Formula  Symmetry  Case  Method  Remark  Result  experimental value
wurtzite GaN  P63mc  -  SevenNet-0+D3(BJ) (machine-learned potential)  -  atomic volume 11.5 Å3/atom  volume 11.52 Å³/atom (diffraction)
TiSeTe  -  2D sheet, at the lattice parameters of ZrSeTe  PBE  -  ionization energy 4.97 eV  -
SnSc2Te4  R-3m  -  r²SCAN+rVV10  -  lowest zone-center optical phonon frequency (negative if imaginary) 41.51 cm-1  -
intermetallic NiRh2  I4/mmm, no. 139  at the lattice parameters of NiCu2  LAK  -  D(E) averaged from about 0.2 eV below to about 0.2 eV above EF 1.248 states/eV per atom; average vF 4.517 10⁵ m/s  -
sodium palladium carbide Na2PdC2  P-3m1, no. 164  -1% isotropic strain within the (0001) plane  PBEsol  -  lowest zone-center optical phonon frequency (negative if imaginary) 89.39 cm-1  -
rock-salt InN  Fm-3m  -  PBEsol+SOC  -  D(E) averaged from about 0.2 eV below to about 0.2 eV above EF 0.009 states/eV per atom  -
manganese iron germanide Mn3Fe3Ge2  P-6m2, no. 187  -  CHGNet 0.3.0 (machine-learned potential)  -  atomic volume 12.0 Å3/atom  -
La2ScAlO6  P4/mmm  at 1.5 GPa  PBEsol  -  atomic volume 11.8 Å3/atom  -
lithium niobium sulfide Li3NbS4  P-43m, no. 215  -  r2SCAN  -  isotropic Poisson ratio (VRH) 0.250; vL (polycrystal) 3.397 km/s; speed of sound (shear waves, polycrystal) 1.960 km/s; Debye temperature from elastic wave velocities 213.6 K  -
Zn2AsI  R3m, no. 160  -  PET-OMat-S (machine-learned potential)  doubtful: it relaxed to a cell whose proportions differ from the given one's by over 8%  bulk modulus B0 25 GPa  -
barium strontium hafnium oxide Ba2SrHf3O9  Amm2, no. 38  at the lattice parameters of Ba2SrTi3O9  vdW-DF-cx  -  electron effective mass 0.42 m₀  -
SrCaAsI  Pmm2, no. 25  -  rev-vdW-DF2  -  lowest zone-center optical phonon frequency (negative if imaginary) 32.11 cm-1  -
lead aluminum niobium oxide Pb2AlNbO6  P4/mmm, no. 123  -  HSE06@PBE  -  theoretical bandgap energy 2.48 eV  -
α-CdSO4  -  -  r²SCAN+rVV10  -  theoretical bandgap energy 4.03 eV  -
TiSiC2  R3m, no. 160  -  PBEsol  -  hole conductivity effective mass (directional harmonic mean) 1.384 m₀  -
TiTaSiGe  Pmmm, no. 47  -  PET-OMAD-S (machine-learned potential)  -  lowest zone-center optical phonon frequency (negative if imaginary) -54.02 cm-1  -
Co2GeSi  P4/mmm, no. 123  at 8 GPa  LDA  -  D(E) averaged from about 0.2 eV below to about 0.2 eV above EF 0.700 states/eV per atom; average vF 3.007 10⁵ m/s; spin polarization near EF 1.95 %; largest local magnetic moment (spin contribution) 0.344 μB  -
Cd2Zn6S6TeSe  Pm, no. 6  (100) biaxial strain, ε∥ = +3%, ε⊥ = 0  HSE06@PBE  -  theoretical bandgap energy 1.38 eV  -
tantalum vanadium nitride Ta2VN3  P-6, no. 174  (0001) biaxial strain, ε∥ = -2.25%, ε⊥ = 0  PBEsol  -  theoretical bandgap energy 0.00 eV  -
Ge2BiSbTe5  Cm, no. 8  -  r2SCAN  -  lattice parameter along the a axis 13.66 angstrom; b 6.118 angstrom; unit-cell parameter c 9.654 angstrom; ρ 6.274 g/cm3; nearest-neighbor distance averaged over all atoms 2.815 angstrom; lattice angle β of the conventional cell 133.1 deg  -
MgSiSb2  Pna2_1, no. 33  -  PBE  -  atomic volume 31.1 Å3/atom  -
In2AlP2As  Cm  -  r2SCAN  doubtful: it includes the strain energy of another functional's geometry  formation enthalpy -0.48 eV/atom  -
hcp Ir  -  (0001) biaxial strain, ε∥ = +2%, ε⊥ = 0  PBEsol  -  theoretical bandgap energy 0.00 eV  unstrained Ir (phase not stated): band gap 0 eV (metallic, no gap)
copper cobalt sulfide CuCoS2  P-6m2, no. 187  -  MACE-MPA-0 (machine-learned potential)  -  atomic volume 15.9 Å3/atom  -